First-principles data

| compound | space group | system | theory | remark | result | measured |
|---|---|---|---|---|---|---|
| NiCoSeTe | - | nanosheet | DFT (LDA) | doubtful: it relaxed to a cell whose proportions differ from the given one's by over 8% | net spin moment 0.0 μB/atom | - |
| ordered NiGe<sub>0.25</sub>Si<sub>0.75</sub> | #146 | - | SevenNet-l3i5 (machine-learned potential) | - | elastic tensor component C<sub>44</sub> 24.96 GPa | - |
| Ti8C5 | R-3m | -1.5% biaxial strain in the (0001) plane | MACE-MPA-0 (machine-learned potential) | - | E<sub>strain</sub> 7.119 meV per atom; average in-plane stress (σ<sub>xx</sub> + σ<sub>yy</sub>)/2 (tensile > 0) -6.258 GPa | - |
| GaInO<sub>3</sub> | #8 | - | DFT-PBE | - | enthalpy of formation -1.6 eV atom⁻¹ | - |
| Sc<sub>2</sub>SeTe<sub>2</sub> | #160 | - | PET-OMAD-S+D3(BJ) (machine-learned potential) | without LO-TO splitting | highest Γ-point phonon frequency 278 cm⁻¹ | - |
| Sc<sub>2</sub>YN<sub>3</sub> | #71 | - | DFT-PBE | without LO-TO splitting | highest Γ-point phonon frequency 534 cm⁻¹ | - |
| GaS | - | nanosheet, on the lattice of GaSe | HSE06@PBE | - | computed min. direct gap 2.546 eV | - |
| Ba<sub>3</sub>ZrTi<sub>2</sub>O<sub>9</sub> | #38 | - | DFT-r2SCAN | - | computed min. direct gap 3.386 eV | - |
| ordered In<sub>0.5</sub>Ga<sub>0.25</sub>Al<sub>0.25</sub>As | #25 | on the lattice of In2GaAlSb4 | DFT-PBE | - | G<sub>Hill</sub> 21.74 GPa; Young's modulus E in the Hill approximation 43.53 GPa; isotropic Poisson ratio (VRH) 0.001; longitudinal wave velocity of the polycrystalline aggregate 3.336 km s⁻¹; aggregate shear-wave velocity V<sub>S</sub> 2.358 km s⁻¹; Debye temperature from elastic wave velocities 236.8 K | - |
| ordered Hf<sub>0.5</sub>Zr<sub>0.5</sub>N | #187 | -2.4% biaxial strain in the (0001) plane | DFT-PBEsol | - | frequency of the lowest Γ-point optical mode (negative values denote imaginary frequencies) 166.7 cm⁻¹ | - |
| CoCuGa<sub>3</sub> | #156 | - | DFT (LDA) | - | electronic DOS in a window of about ±0.2 eV centered on the Fermi energy 0.294 states/eV per atom | - |
| ScGaTa<sub>2</sub>O<sub>8</sub> | #44 | - | DFT-PBE | - | harmonic mean of the directional hole effective masses 2.190 m₀ | - |
| 3R-MoS<sub>2</sub> | - | +1.5% biaxial strain in the (0001) plane, other dimensions held | PBE+D3(BJ) | - | E<sub>strain</sub> 6.385 meV per atom; average in-plane stress (σ<sub>xx</sub> + σ<sub>yy</sub>)/2 (tensile > 0) 4.115 GPa | - |
| FeNiB2 | I-4m2 | -1.2% biaxial strain in the (001) plane | PET-OMat-S (machine-learned potential) | - | E<sub>strain</sub> 2.909 meV per atom; average in-plane stress (σ<sub>xx</sub> + σ<sub>yy</sub>)/2 (tensile > 0) -4.936 GPa | - |
| tetragonal HfO<sub>2</sub> | - | - | DFT-r2SCAN | doubtful: it includes the strain energy of another functional's geometry | enthalpy of formation -3.9 eV atom⁻¹ | HfO2 (monoclinic, P21/c): formation enthalpy -1144.7 kJ/mol, or -3.9547 eV/atom (298 K) |
| Ir | - | - | MACE-MPA-0 (machine-learned potential) | - | incompressibility 447 GPa | bulk modulus 370 GPa (polycrystal, 298 K) |
| NbMoS<sub>4</sub> | - | nanosheet | DFT-PBE | - | electronic DOS in a window of about ±0.2 eV centered on the Fermi energy 0.475 states/eV per atom; in-plane ⟨Y<sub>2D</sub>⟩ 106.0 N/m | - |
| cubic barium cobalt tungsten oxide (Ba2CoWO6) | Fm-3m | - | DFT-PBEsol | - | V/N 13 A^3/atom | volume 13.30 Å³/atom (diffraction) |
| ordered Zr<sub>0.4</sub>Ti<sub>0.6</sub>N | #12 | -2.4% uniaxial strain along [001] | SevenNet-l3i5 (machine-learned potential) | - | E<sub>strain</sub> 5.658 meV per atom; σ<sub>uniaxial</sub> (tensile > 0) -6.957 GPa | - |
| HfZrSi2O8 | Amm2 | - | PBE+D3(BJ) | - | electron band mass 0.39 m₀ | - |
| TiSnSe<sub>4</sub> | - | nanosheet, +1% biaxial strain in its plane | DFT-PBEsol | doubtful | electronic DOS in a window of about ±0.2 eV centered on the Fermi energy 0.211 states/eV per atom | - |
| CdCaF4 | Cmmm | - | DFT-PBEsol | - | electron band mass 0.56 m₀ | - |
| O3-type NaCrO<sub>2</sub> | - | -2% uniaxial strain along [1-100] | MACE-MPA-0+D3(BJ) (machine-learned potential) | not the ground state; without LO-TO splitting | highest Γ-point phonon frequency 525 cm⁻¹ | - |
| ordered W<sub>0.5</sub>Mo<sub>0.5</sub>O<sub>3</sub> | #6 | +1.5% biaxial strain in the (001) plane | revPBE | doubtful | electron band mass 1.05 m₀ | - |